DFT results

crystal  symmetry  system  method  remark  result  observed
AlRh4Sc2Zn  #166  -  GGA-PBEsol  without LO-TO splitting  top zone-centre optical mode 300 cm^-1  -
FeMn2Si  #139  -  GGA-PBEsol  doubtful  compression modulus 233 GPa  -
CdI2-type hafnium disulfide  -  -  rev-vdW-DF2  -  calculated electronic band gap 0.91 eV  band gap 1.96 eV (indirect)
C8H7SbSe2  #4  -  r2SCAN+rVV10  doubtful: it includes the strain energy of another functional's geometry  E_f 0.23 eV/atom  -
CuIrS4  #10  -  PET-MAD-S 1.6 (machine-learned potential)  -  compression modulus 64 GPa  -
CrNi6Ta  #25  -  r²SCAN  -  atomic volume 11.5 Å³/atom  -
Al5P2AsSb2  R3m  R3m order with 14% unlike pairs  r²SCAN  -  calculated electronic band gap 0.59 eV  -
Ir8Ni3  #12  -  GGA-PBEsol  -  atomic volume 13.2 Å³/atom  -
FePb  #191  -  MS2  doubtful: it includes the strain energy of another functional's geometry  E_f 0.25 eV/atom  -
MnWZr10  #2  -  r²SCAN  -  E_f 0.08 eV/atom  -
Mo4Si3W  #140  [100]–[001] shear strain: +2.25%  mBEEF  -  density of electronic states g(E) within roughly 0.4 eV on either side of the Fermi level 0.631 states/eV per atom  -
B4N5Sc  #82  -  GGA-PBEsol  -  calculated minimum direct energy gap 3.823 eV  -
AsCa2Cs2P  #11  -  r²SCAN  -  ΔE vs. P4mm order -0.526 meV per atom  -
BeSiSb2  Aem2  -  mBJ  -  directional harmonic mean hole mass ⟨1/mh*⟩⁻¹ 0.225 m_0  -
FeGa4  #123  -  PET-OMat-S (machine-learned potential)  -  polycrystalline shear modulus in the Voigt-Reuss-Hill approximation 12.02 GPa; isotropic Young's modulus in the Voigt–Reuss–Hill (VRH) scheme 34.29 GPa; maximum zone-centre vibrational frequency of the computational cell 254.4 cm^-1; Poisson's ratio from the Hill-averaged bulk and shear moduli 0.426  -
Cd3MgS3Se  #69  -  SCAN+rVV10  doubtful: it includes the strain energy of another functional's geometry  ΔE vs. Pmmm order -5.378 meV per atom  -
TiAl5TaCr2  Cm  -  PET-OMat-S (machine-learned potential)  -  compression modulus 133 GPa  -
Ag4CuAl5  P4/mmm  -  MACE-MPA-0 (machine-learned potential)  -  C44 11.10 GPa; Poisson's ratio from the Hill-averaged bulk and shear moduli 0.406; polycrystalline P-wave velocity 4.068 km/s; polycrystalline transverse sound velocity 1.621 km/s; ΘD (elastic) 216.8 K  -
CSi4  Imm2  -  GGA-PBEsol  -  polycrystalline transverse sound velocity 5.196 km/s; ΘD (elastic) 688.8 K  -
CoIrZn2  #123  -  TASK  -  net magnetization 0.38 Bohr magnetons per atom  -
Ir3Si4  #12  -  vdW-DF2  doubtful: it includes the strain energy of another functional's geometry  E_f -0.23 eV/atom  -
AsBCl5GeH3Si  #11  at p = 1 GPa  r2SCAN+D3(BJ)  -  atomic volume 22.1 Å³/atom  -
Ag2HfCl6  R-3  -  rev-vdW-DF2  -  C13 15.32 GPa; C33 37.20 GPa; C44 7.42 GPa; Poisson's ratio from the Hill-averaged bulk and shear moduli 0.356; polycrystalline P-wave velocity 2.673 km/s; polycrystalline transverse sound velocity 1.265 km/s  -
NbTlZn2  #123  -  GGA-PBEsol  -  ΘD (elastic) 325.1 K  -
NaBBr4  Cmcm  -  GGA-PBEsol  -  E_f -0.98 eV/atom  -
RuP4 (ruthenium tetraphosphide)  #20  -  GGA-PBEsol  -  atomic volume 15.2 Å³/atom  RuP4 (P-1): volume 15.44 Å³/atom (diffraction)
Ge9Sn  I-4  -1.6% biaxial strain in the (001) plane  GGA-PBEsol  -  calculated electronic band gap 0.00 eV  Ge0.9Sn0.1 (alloy, Fd-3m): smallest direct gap 0.53 eV (film, 59 nm, 82 K, photovoltage spectroscopy)
InSbSe4  C2/m  -  HSE06  -  density of electronic states g(E) within roughly 0.2 eV on either side of the Fermi level 0.377 states/eV per atom  -
Ni  Fm-3m  -  SevenNet-l3i5 (machine-learned potential)  -  polycrystalline P-wave velocity 6.065 km/s; polycrystalline transverse sound velocity 3.090 km/s; ΘD (elastic) 465.9 K  longitudinal speed of sound 5.63 km/s (293 K, isotropic solid), transverse speed of sound 3080 m/s, or 3.08 km/s (fcc), Debye temperature 450 K (face-centered cubic, calorimetric, low-temperature specific heat)
Ti3Pt  Pm-3n  +0.75% shear strain between [110] and [001]  r²SCAN  -  density of electronic states g(E) within roughly 0.2 eV on either side of the Fermi level 1.194 states/eV per atom; strain energy 0.149 meV per atom; shear stress 0.397 GPa  -
MgSe4Zn3  #9  -  r2SCAN+D3(BJ)-ATM  -  E_f -0.98 eV/atom  -
HfS4Se2Sn2  #12  -  r2SCAN+D3(BJ)  -  atomic volume 24.2 Å³/atom  -